According to hybrid DFT (HSE06), SrLaTaO$_5$ (C2, no. 5) has a theoretical electronic band gap of 5.3 eV. At the DFT (r2SCAN) level, MgNiP (P$\bar{6}$m2, no. 187) shows a theoretical electronic band gap of 0.0 eV. At the DFT-PBE level, ErSbTe (P4/nmm, no. 129) shows an E$_f$ of -1.1 eV/atom. Experiment gives Eu2GeSe4 (P21) an ordered moment of 6.92 μB (for Eu, 2.2 K, saturation magnetisation at 5.5 T). According to DFT (r2SCAN), Eu$_2$GeSe$_4$ (P2$_1$, no. 4) has a maximum magnetic moment on an individual atom of 6.88 μ_B, a magnetization of 0.83 T and a magnetic energy difference ΔE = E$_{other}$ − E$_{FM}$ (lowest-energy other order) of 1 meV per magnetic atom.